Simulation summary

HSE predicts that GaPO4 (P21) has a computed smallest valence-to-conduction band separation at the same k-point of 6.68 eV and a computed fundamental gap including spin–orbit effects of 6.66 eV. In the lab, GaPO4 (P3121) shows a band gap of 7.1 eV.